DFT results

Q: What does r2SCAN meta-GGA give for substitutional Cd on the In site (CdIn) in triclinic indium gallium antimonide InGa$_{5}$Sb$_{6}$ (P1) (1 in every 4 substituted)?
A: The unit cell dimension a is 4.372 Å, the length of lattice vector b is 7.600 Å, the unit-cell parameter c is 11.60 Å, the average bond length at the dopant site (4 nearest neighbors) is 2.748 Å and the change in average atomic volume is -0.290 %.

Q: What does r2SCAN meta-GGA give for Sb substituting for Hf in Hf3Zn3N (Fd-3m) (1 in 12)?
A: The unit cell dimension a is 12.03 Å, the average bond length at the dopant site (2 nearest neighbors) is 2.780 Å and the change in average atomic volume is 2.139 %.

Task: estimate the r2SCAN meta-GGA result for substitutional Au on the Rh site (AuRh) (site 2 of 3) in tetragonal calcium ruthenium rhodium silicide Ca$_{2}$RuRh$_{3}$Si$_{4}$ (P$\bar{4}$m2) (1 in every 12 substituted).
Answer: unit cell dimension a 4.101 Å, unit-cell parameter c 9.972 Å, average bond length at the dopant site (4 nearest neighbors) 2.518 Å and change in average atomic volume 0.426 %

Task: estimate the r2SCAN meta-GGA result for substitutional Cu on the Ru site (CuRu) (next to 6 Co and 6 Ru) in rhombohedral Ru-Co-Ni compound Ru$_{2}$Co$_{3}$Ni$_{2}$ (R3m) (doped with 25% copper).
Answer: unit cell dimension a 2.544 Å, unit-cell parameter c 43.49 Å, average bond length at the dopant site (12 nearest neighbors) 2.548 Å and change in average atomic volume -1.643 %

Q: What does r2SCAN meta-GGA give for substitutional Ge on the Si site (GeSi) in hexagonal zirconium cobalt silicide ZrCo$_{3}$Si$_{2}$ (P6/mmm) (1 in every 12 substituted)?
A: The unit cell dimension a is 4.973 Å, the unit-cell parameter c is 3.544 Å, the average bond length at the dopant site (6 nearest neighbors) is 2.319 Å and the change in average atomic volume is 0.620 %.

Q: What does r2SCAN meta-GGA give for substitutional Hf on the Mo site (HfMo) (next to 8 Mo) in cubic Ta-Mo compound Ta$_{3}$Mo$_{5}$ (Im$\bar{3}$m) (1 in every 20 substituted)?
A: The unit cell dimension a is 6.420 Å, the average bond length at the dopant site (8 nearest neighbors) is 2.837 Å and the change in average atomic volume is 0.875 %.

Q: What does r2SCAN meta-GGA give for substitutional Ta on the Zr site (TaZr) in cubic barium zirconium palladium oxide Ba$_{2}$ZrPdO$_{6}$ (Fm$\bar{3}$m) (1 in every 4 substituted)?
A: The unit cell dimension a is 8.190 Å, the average bond length at the dopant site (6 nearest neighbors) is 1.987 Å and the change in average atomic volume is -0.031 %.

Task: estimate the r2SCAN meta-GGA result for substitutional Ag on the Zn site (AgZn) (site 3 of 3) in rhombohedral cadmium zinc telluride CdZn$_{5}$Te$_{6}$ (R3) (1 in every 20 substituted).
Answer: unit cell dimension a 7.562 Å, unit-cell parameter c 21.60 Å, average bond length at the dopant site (4 nearest neighbors) 2.739 Å and change in average atomic volume 0.354 %

Q: What does DFT (PBEsol) give for Pt8Bi (C2/m)?
A: The unit cell dimension a is 9.366 Å, the length of lattice vector b is 8.494 Å, the unit-cell parameter c is 3.995 Å, the theoretical density is 20.42 g/cm^3, the avg. NN distance r$_{NN}$ is 2.774 Å and the avg. distance from Bi to its 12 NNs is 2.861 Å.

Task: estimate the r2SCAN meta-GGA result for Sc substituting for Li in ferroelectric LiNbO3 (R3c) (1 in 8).
Answer: unit cell dimension a 5.183 Å, unit-cell parameter c 13.93 Å, average bond length at the dopant site (6 nearest neighbors) 2.123 Å and change in average atomic volume 2.096 %

Task: estimate the DFT (PBEsol) result for rhombohedral scandium indium oxide ScInO$_{3}$ (R$\bar{3}$).
Answer: unit cell dimension a 5.457 Å, unit-cell parameter c 15.20 Å, theoretical density 5.282 g/cm^3, avg. NN distance r$_{NN}$ 2.069 Å and avg. distance from In to its 6 NNs 2.184 Å

Q: What does r2SCAN meta-GGA give for cubic Ba2 O6 Ru1 Sc1 (Fm-3m, #225) (remark: not the ground state)?
A: The unit cell dimension a is 8.142 Å.
As measured, it has a = 8.121 Å (powder, combined neutron and synchrotron X-ray Rietveld refinement).

Task: estimate the r2SCAN meta-GGA result for rhombohedral magnesium orthogermanate (R$\bar{3}$).
Answer: unit cell dimension a 14.23 Å and unit-cell parameter c 9.578 Å

Task: estimate the r2SCAN meta-GGA result for substitutional Sr on the Ba site (SrBa) (6-fold site) in rhombohedral barium chromate(V) (R$\bar{3}$m) (1 in every 6 substituted).
Answer: unit cell dimension a 5.726 Å, unit-cell parameter c 21.20 Å, average bond length at the dopant site (6 nearest neighbors) 2.679 Å and change in average atomic volume -1.405 %

Q: What does r2SCAN meta-GGA give for Be substituting for Ga in Ga2S2Te (I41md) (1 in 16)?
A: The unit cell dimension a is 7.106 Å, the unit-cell parameter c is 10.21 Å, the average bond length at the dopant site (4 nearest neighbors) is 2.228 Å and the change in average atomic volume is -1.164 %.

Task: estimate the r2SCAN meta-GGA result for tetragonal YRhNiB$_{2}$C (I$\bar{4}$m2).
Answer: unit cell dimension a 3.609 Å and unit-cell parameter c 10.55 Å